DFT results

Calculations on CoZrSi₂ in Pmn2₁ with LDA yield a mean atomic volume of 13.6 A^3/atom.
Calculations on SnSi₄C₅ in P3m1 (-1% uniaxial strain along [1-100]) with PET-MAD-S 1.6 (machine-learned potential) yield a strain energy of 1.245 meV per atom and a uniaxial stress (+ tensile, − compressive) of -3.662 GPa.
With MACE-MPA-0 (machine-learned potential), we obtain for Ba₂ZrTiO₆ in P4/mmm (+1.2% biaxial strain in the (001) plane) a mean atomic volume of 14.5 A^3/atom.
With PBE, we obtain for TiW₂Si₂C₅ in R3m a ΔH_f of 0.09 eV per atom.
With revPBE, we obtain for Cd₃ZnSSe₃ in Pm a calculated band-gap energy of 0.75 eV.
With r2SCAN, we obtain for CoNiSi2 in P4/mmm a DOS near E_F (about ±0.2 eV) of 0.483 states/eV per atom and a Fermi-surface average of v_F of 4.293 10⁵ m/s.
With PBE+D3(BJ), we obtain for PbHfN₂ in P3m1 (remark: doubtful) a ΔH_f of -0.60 eV per atom.
With PBE, we obtain for HfSiO₄ in R3̄m (+0.75% biaxial strain in the (0001) plane) an out-of-plane strain normal to (0001) of -0.884 %.
With PET-OMat-S (machine-learned potential), we obtain for LaPd in Cmcm a ΔH_f of -0.82 eV per atom. Measurements on it find a formation enthalpy of -150 kJ/mol (298 K, high temperature calorimetry).
Calculations on Ge₂ZrSiO₆ in Pmm2 with PBEsol yield a unit-cell parameter a of 3.808 Å, a lattice parameter b of 7.161 Å, a unit-cell edge length c of 4.453 Å, a density of 4.931 g/cc and an average nearest-neighbour interatomic distance of 1.858 Å.
With PBE, we obtain for MgCdZn₂Se₄ in Amm2 an effective mass of electrons of 0.13 m0.
Calculations on CaLi₂ in Imma with PBEsol yield a mean atomic volume of 27.2 A^3/atom. Measurements on CaLi2 (Fd-3m) find a volume of 28.94 Å³/atom (diffraction).